DFT results

Ge2H12B2N2 [P2_1/c] by G0W0+BSE -> binding energy of the lowest direct exciton 0.910 eV, refractive index at 589 nm with excitons 1.841
C5H6N2O5 [P-1], at 3 GPa by DD-RSH-CAM -> calculated smallest direct gap 5.035 eV
VZr2HfN4 [Cm], uniaxial [100] strain of +0.75% by DFT (r2SCAN) -> density of states within about 0.4 eV of the Fermi level 0.273 states/eV per atom, largest spin moment on one atom 1.877 μB, energy relative to the unstrained cell 0.740 meV/atom, uniaxial stress, positive in tension 2.887 GPa
Nb2Li3S11 [C2/c] by DFT (r2SCAN) -> calculated band gap 1.35 eV
Nb2CdO6 [C2/m], under biaxial strain of -1.2% in the (001) plane by DFT (LDA) -> energy relative to the unstrained cell 2.753 meV/atom, mean in-plane stress, positive in tension -2.907 GPa
Sb2AsTe [C2/m] by HISS -> volume 27.1 Å³/atom
Al5Co4Mo [P4/mmm], under biaxial strain of +1.2% in the (001) plane by r2SCAN+SOC -> volume 12.2 Å³/atom
Mo2As2P [Cm] by revTPSS -> density of states within about 0.4 eV of the Fermi level 0.273 states/eV per atom
HgIrF6 [R-3] by DFT (LDA) -> formation energy -1.86 eV/atom
TaS2 [Fmm2], relaxed from Cmm2 by HSE06+D3(BJ) -> volume 18.4 Å³/atom [observed: TaS2 (P63/mmc): volume = 19.18 Å³/atom (diffraction)]
VTaHf5C3 [P3m1], under 1.5 GPa pressure by vdW-DF2 -> magnetic moment 0.09 μB/atom
In2Sc3YN6 [Amm2], under biaxial strain of -1.2% in the (001) plane by vdW-DF-cx (remark: doubtful) -> hole mass (harmonic mean over directions) 0.436 m_e
Hg6S2SeTe3 [P3m1] by DFT (PBEsol) -> formation energy -0.17 eV/atom
Al4Ba [I4/mmm], under biaxial strain of -1.5% in the (001) plane by DFT (r2SCAN) (remark: without LO-TO splitting) -> highest zone-center phonon 330 cm-1
InCu6Y6Ge2 [C2/m], under 10 GPa pressure by DFT (PBEsol) -> calculated band gap 0.00 eV
GaPd6W [P4/mmm], under biaxial strain of -1% in the (100) plane by DFT (r2SCAN) -> calculated band gap 0.00 eV